| Compound | Symmetry | System | Method | Remark | Result | expt. |
|---|---|---|---|---|---|---|
| CdHgMn2Te4 | P3m1 | - | HSE | not the ground state | lowest optical phonon at the zone centre (negative if imaginary) 22.35 cm⁻¹ | - |
| Ta3Cu2 | I4/mmm | - | HSE | - | volume 15.7 Å³/atom | - |
| RbCsCd2As2 | P-3m1 | - | GGA-PBEsol | - | lowest optical phonon at the zone centre (negative if imaginary) 36.76 cm⁻¹ | - |
| InTe | Pnnm | - | r²SCAN | doubtful: it relaxed to a cell whose proportions differ from the given one's by over 8% | volume 33.5 Å³/atom | InTe (Fm-3m): volume = 29.22 Å³/atom (diffraction) |
| LaPtAs | I41md | +1.5% biaxial strain in the (110) plane | HSE | - | lowest optical phonon at the zone centre (negative if imaginary) 40.56 cm⁻¹ | - |
| TaVN2 | P321 | - | HSE | - | computed band gap 0.00 eV | - |
| Li2ScO2F | P-3m1 | - | TASK | doubtful | hole mass (harmonic mean over directions) 1.194 m_e | - |
| Cu2MnSiSe4 | I-42m | - | GGA-PBEsol | - | magnetic moment 0.62 μB/atom | - |
| In4NP2Sb | P-4m2 | - | HSE03 | - | computed band gap 0.00 eV | - |
| TeAsCl | P3m1 | - | rVV10 | - | computed band gap 0.82 eV | - |
| KLiTe | Pnma | - | CAM-B3LYP | - | computed band gap 5.93 eV | - |
| Au3In | Pmmn | -3% uniaxial strain along [001] | PET-MAD-S 1.6 (machine-learned potential) | - | lowest optical phonon at the zone centre (negative if imaginary) 39.41 cm⁻¹ | - |
| TaNb2C3 | P4/nmm | - | HSE | - | density of states within about 0.4 eV of the Fermi level 0.270 states/eV per atom | - |
| In7P6Sb | R3m | +1.5% shear strain between [1-100] and [11-20] | SOGGA | - | computed band gap 0.00 eV | - |
| Ca2Cd2ZnTe5 | R3m | - | r²SCAN | - | electron effective mass 0.15 m_e | - |
| GaAlAs2 | Pmm2 | - | GFN1-xTB (tight binding) | - | volume 22.8 Å³/atom | - |
| HfGeO4 | I-4m2 | - | GGA-PBEsol | - | lowest optical phonon at the zone centre (negative if imaginary) 139.8 cm⁻¹; mean electronic relative permittivity 4.279; mean lattice thermal conductivity at 300 K 13.17 W/(m K); lattice thermal conductivity across the c axis at 300 K 14.81 W/(m K); mean lattice thermal conductivity at 300 K with a single isotope of each element 13.25 W/(m K); long-wavelength refractive index (mean over directions) 2.068 | - |
| Rh3In | Pm-3m | - | GGA-PBEsol | - | resistivity at 300 K 24.7 μΩ cm | - |
| CaZn3SeTe3 | R3m | at 6 GPa | AK13 | - | mean electronic relative permittivity 5.880; long-wavelength refractive index (mean over directions) 2.425; birefringence (extraordinary less ordinary index) -0.141 | - |
| YScIn2N4 | I-4m2 | +3% biaxial strain in the (001) plane | r²SCAN | - | volume 13.4 Å³/atom | - |
| TiSiC2 | P3m1 | - | GGA-PBEsol | - | computed smallest direct gap 1.039 eV | - |
| Cu2MnGeSe4 | I-42m | - | r²SCAN | - | largest spin moment on one atom 4.406 μB | - |
| CaCu2As2 | P-3m1 | - | AM05 | doubtful: it includes the strain energy of another functional's geometry | formation energy -0.39 eV/atom | - |
| Mg3La3Cu2AuZn3 | Imm2 | - | GGA-PBEsol | - | formation energy -0.31 eV/atom | - |